DFT results

SCAN predicts that anti-K2NiF4-type Ba₄Sb₂O has a calculated E_g of 0.9 eV.
revTPSS gives ReNbS₂Se₂ (R3m) (under biaxial strain of +3% in the (0001) plane) a calculated E_g of 0.0 eV.
HSE06@PBE predicts that Sr2PbZrO6 (Fm-3m) (at 5 GPa) has a calculated E_g of 4.7 eV.
PBE+D3 predicts that SnSiO₄ (Cmmm) (ε = +1.6% along [100], all other strain components zero) has a calculated E_g of 1.3 eV.
DFT (PBEsol) predicts that TaW₂Si₃ (Cm) has a calculated E_g of 0.0 eV.
B3LYP gives InScSe₂Te (R3m) a calculated E_g of 1.2 eV.
GW (G0W0 from PBE) gives Ga₅InP₃As₃ (Pm) a calculated E_g of 1.4 eV.
LAK predicts that Ru₃Co₃MoW (P6̄m2) (under an applied pressure of 20 GPa) has a calculated E_g of 0.0 eV.
DFT (PBE) predicts that ZnMnOTe (P3m1) (under biaxial strain of +1% in the (0001) plane) has a calculated E_g of 0.0 eV.
PBE+D3 predicts that elemental selenium (P3₁21) has a calculated E_g of 0.6 eV. When Se (P3121) is measured, the band gap is 1.8 eV (grey (trigonal)).
RPBE predicts that PbSb2O6-type SrSb2O6 (P-31m) (-3.6% biaxial strain in the (0001) plane) has a calculated E_g of 2.9 eV. Experiment gives unstrained SrSb2O6 (P-31m) a band gap of 5.0 eV (powder, optical).
HSE06@PBE gives Ga2TeSe (Cm) a calculated E_g of 1.1 eV. Experimentally, GaTe0.5Se0.5 (alloy, monoclinic, C2/m) has a band gap of 1.8 eV (nanostructure, photoluminescence).
rVV10 predicts that Mn₃BN₃ (P4/mmm) has a calculated E_g of 0.0 eV.
PBE0 gives Pb2GeSe3 (P-3m1) (+1% biaxial strain in the (10-10) plane, other dimensions held) a calculated E_g of 0.0 eV.
DFT (PBE) predicts that NiPdCoFe (Pmmm) (ε = +3% along [010], all other strain components zero) has a calculated E_g of 0.0 eV.
DFT (r2SCAN) predicts that CuHf₃ (Pm3̄m) has a calculated E_g of 0.0 eV.
r2SCAN+D4 gives K2SeO (P63mc) (-0.8% uniaxial strain along [0001]) a calculated E_g of 1.4 eV.
PBE0 predicts that Li6PBi (P-6m2) (+1.5% biaxial strain in the (0001) plane) has a calculated E_g of 1.4 eV.
DFT (LDA) predicts that AlMoGe (P3₂12) has a calculated E_g of 0.0 eV.
HSE06@PBE gives GaB₂N₃ (Fmm2) a calculated E_g of 4.1 eV.
PBE0@PBE gives alpha-NaAlO2 (R-3m) (-1% uniaxial strain along [1-100]) a calculated E_g of 7.2 eV.
optB88-vdW gives Mo₂W₂S₃Se₅ (P3m1) (under biaxial strain of +0.75% in the (0001) plane) a calculated E_g of 0.6 eV.
GW (G0W0 from PBEsol) predicts that InSc₂N₃ (I4/mmm) (under biaxial strain of -1.5% in the (001) plane) has a calculated E_g of 1.6 eV.
GW (G0W0 from PBE) predicts that cinnabar (mercury(II) sulfide) (P3₂21) has a calculated E_g of 2.0 eV. In experiments on it, the band gap is 2.0 eV.